Relaxed structures from a DFT study of Mg on Mo's site in MoS2 (P63/mmc)

They can include metastable forms and reference structures, such as a clean host or a free molecule. Learned potentials proposed many of the starting structures, and made any amorphous part.

A periodic cell (MgMo17S36, charge -4), relaxed in DD-RSH-CAM:
54
Lattice="9.5196 0 0 4.7598 8.2442 0 0 0 12.4361" pbc="T T T"
S 1.652 0.869 1.544
S 4.764 0.905 1.531
S 7.868 0.878 1.537
S 9.514 3.753 1.538
S 11.099 6.426 1.537
S 3.157 3.653 1.579
S 6.352 3.661 1.574
S 4.763 6.419 1.581
S 7.943 6.422 1.558
Mo 3.229 1.797 3.096
Mo 6.279 1.814 3.092
Mg 9.519 1.83 3.094
Mo 4.753 4.574 3.094
Mo 7.925 4.628 3.091
Mo 11.102 4.641 3.092
Mo 6.383 7.291 3.098
Mo 9.522 7.33 3.095
Mo 12.647 7.276 3.097
S 1.657 0.867 4.65
S 7.872 0.876 4.65
S 3.156 3.655 4.61
S 6.356 3.662 4.608
S 9.514 3.744 4.644
S 4.76 6.415 4.615
S 7.945 6.417 4.632
S 4.767 0.905 4.657
S 11.099 6.421 4.653
S 3.175 1.831 7.774
S 6.349 1.828 7.774
S 9.523 1.835 7.772
S 4.766 4.584 7.769
S 7.933 4.576 7.774
S 11.107 4.58 7.775
S 6.341 7.327 7.774
S 9.52 7.329 7.777
S 12.693 7.333 7.768
Mo 1.59 0.916 9.311
Mo 4.764 0.919 9.315
Mo 7.942 0.919 9.312
Mo 3.185 3.67 9.312
Mo 6.348 3.662 9.312
Mo 9.524 3.669 9.314
Mo 4.759 6.419 9.313
Mo 7.928 6.412 9.313
Mo 11.114 6.417 9.311
S 7.929 4.576 10.85
S 11.11 4.581 10.849
S 9.522 7.327 10.849
S 3.172 1.831 10.852
S 6.352 1.828 10.856
S 9.524 1.833 10.853
S 4.766 4.584 10.855
S 6.343 7.33 10.852
S 12.693 7.331 10.853

A periodic cell (MgMo17S36, charge -2, net moment 2 μB), relaxed in DD-RSH-CAM with forces of up to 0.14 eV/Å left:
54
Lattice="9.5196 0 0 4.7598 8.2442 0 0 0 12.4361" pbc="T T T"
S 1.683 0.853 1.541
S 4.778 0.905 1.546
S 9.515 3.778 1.542
S 7.947 6.42 1.548
S 11.099 6.439 1.548
S 7.884 0.888 1.554
S 3.134 3.644 1.594
S 6.345 3.668 1.581
S 4.761 6.42 1.586
Mo 3.232 1.774 3.104
Mo 6.301 1.821 3.103
Mg 9.545 1.845 3.107
Mo 4.742 4.573 3.103
Mo 7.905 4.638 3.104
Mo 11.077 4.66 3.103
Mo 6.394 7.274 3.104
Mo 9.523 7.332 3.104
Mo 12.654 7.301 3.105
S 3.134 3.645 4.613
S 6.345 3.668 4.625
S 4.761 6.419 4.623
S 1.686 0.852 4.668
S 4.779 0.904 4.661
S 7.884 0.884 4.656
S 9.514 3.778 4.667
S 7.948 6.418 4.66
S 11.099 6.436 4.658
S 3.174 1.832 7.787
S 6.348 1.831 7.787
S 9.52 1.834 7.787
S 4.759 4.581 7.788
S 7.933 4.58 7.788
S 11.105 4.58 7.787
S 6.345 7.329 7.788
S 9.52 7.331 7.789
S 12.693 7.332 7.786
Mo 1.591 0.919 9.325
Mo 4.764 0.921 9.326
Mo 7.937 0.92 9.325
Mo 3.176 3.667 9.325
Mo 6.35 3.667 9.325
Mo 9.523 3.669 9.326
Mo 4.762 6.416 9.325
Mo 7.935 6.415 9.325
Mo 11.111 6.416 9.324
S 3.172 1.831 10.864
S 6.349 1.831 10.864
S 9.521 1.833 10.863
S 4.76 4.58 10.862
S 7.933 4.579 10.861
S 11.107 4.581 10.863
S 6.346 7.33 10.863
S 9.521 7.328 10.862
S 12.693 7.331 10.863

A periodic cell (MgMo17S36), relaxed in DD-RSH-CAM:
54
Lattice="9.5196 0 0 4.7598 8.2442 0 0 0 12.4361" pbc="T T T"
S 1.7 0.83 1.546
S 7.858 0.862 1.546
S 4.774 0.932 1.595
S 3.188 3.681 1.581
S 6.341 3.681 1.574
S 9.514 3.741 1.561
S 7.979 6.402 1.552
S 11.101 6.405 1.568
S 4.776 6.483 1.597
Mo 3.201 1.846 3.109
Mg 9.531 1.803 3.114
Mo 6.321 1.859 3.111
Mo 4.764 4.619 3.108
Mo 7.948 4.603 3.11
Mo 11.085 4.6 3.11
Mo 6.475 7.32 3.105
Mo 9.533 7.316 3.108
Mo 12.618 7.331 3.104
S 4.773 0.93 4.623
S 3.189 3.682 4.636
S 6.341 3.682 4.644
S 11.104 6.408 4.647
S 4.776 6.483 4.616
S 1.701 0.827 4.67
S 7.854 0.86 4.673
S 9.515 3.745 4.661
S 7.978 6.403 4.663
S 3.188 1.839 7.793
S 6.359 1.84 7.792
S 9.534 1.839 7.792
S 4.772 4.59 7.793
S 7.948 4.588 7.792
S 11.119 4.588 7.791
S 6.361 7.336 7.794
S 9.533 7.337 7.793
S 12.706 7.337 7.791
Mo 1.605 0.928 9.327
Mo 4.777 0.929 9.327
Mo 7.949 0.928 9.326
Mo 3.19 3.676 9.326
Mo 6.364 3.677 9.325
Mo 9.537 3.676 9.325
Mo 4.776 6.426 9.327
Mo 7.95 6.424 9.326
Mo 11.124 6.424 9.325
S 3.186 1.841 10.861
S 6.361 1.842 10.86
S 9.533 1.841 10.859
S 4.772 4.59 10.859
S 7.947 4.589 10.858
S 11.119 4.59 10.859
S 6.361 7.338 10.86
S 9.534 7.336 10.859
S 12.704 7.338 10.86

A periodic cell (MgMo17S36, charge -1, net moment 3 μB), relaxed in DD-RSH-CAM:
54
Lattice="9.5196 0 0 4.7598 8.2442 0 0 0 12.4361" pbc="T T T"
S 1.667 0.861 1.54
S 7.872 0.88 1.546
S 9.513 3.771 1.539
S 4.767 0.905 1.556
S 3.153 3.654 1.589
S 6.357 3.66 1.588
S 4.76 6.424 1.589
S 7.948 6.424 1.554
S 11.098 6.429 1.555
Mo 3.217 1.79 3.104
Mo 6.3 1.8 3.104
Mg 9.529 1.841 3.106
Mo 4.752 4.574 3.104
Mo 7.937 4.64 3.104
Mo 11.091 4.641 3.104
Mo 6.399 7.302 3.104
Mo 9.522 7.331 3.104
Mo 12.642 7.304 3.104
S 3.153 3.654 4.62
S 6.358 3.66 4.62
S 4.76 6.424 4.621
S 1.669 0.86 4.67
S 4.767 0.904 4.653
S 7.871 0.88 4.664
S 9.513 3.77 4.67
S 7.948 6.423 4.655
S 11.098 6.428 4.653
S 3.174 1.832 7.79
S 6.347 1.832 7.79
S 9.521 1.833 7.789
S 4.76 4.581 7.79
S 7.933 4.58 7.79
S 11.107 4.58 7.789
S 6.346 7.329 7.79
S 9.52 7.329 7.791
S 12.694 7.33 7.789
Mo 1.591 0.92 9.325
Mo 4.764 0.921 9.325
Mo 7.938 0.92 9.325
Mo 3.177 3.668 9.325
Mo 6.351 3.667 9.324
Mo 9.524 3.668 9.324
Mo 4.763 6.417 9.325
Mo 7.936 6.415 9.325
Mo 11.112 6.416 9.324
S 3.173 1.832 10.86
S 6.348 1.832 10.86
S 9.521 1.833 10.86
S 4.76 4.58 10.859
S 7.933 4.58 10.859
S 11.107 4.581 10.859
S 6.347 7.329 10.86
S 9.521 7.328 10.858
S 12.693 7.33 10.86
